Simulation summary

Ga3NiMn2 [P4/mmm] / vdW-DF-cx / density of states within about 0.2 eV of the Fermi level: 0.476 states/eV per atom / spin polarisation near the Fermi level: -20.74 % / largest spin moment on one atom: 2.278 μB
hcp copper / EAM (force field) / volume: 11.8 Å³ per atom [measured: Cu (Fm-3m): volume = 11.49 Å³/atom (180 K, diffraction)]
InRuTaSc [P4mm] / AM05 / density of states within about 0.2 eV of the Fermi level: 0.771 states/eV per atom / mean Fermi velocity: 2.344 10⁵ m/s
Ni4La4Ge2AsP [Imm2], under uniaxial strain of +0.8% in the [010] direction / r2SCAN meta-GGA / density of states within about 0.4 eV of the Fermi level: 0.643 states/eV per atom / energy relative to the unstrained cell: 0.368 meV/atom / uniaxial stress, positive in tension: 0.862 GPa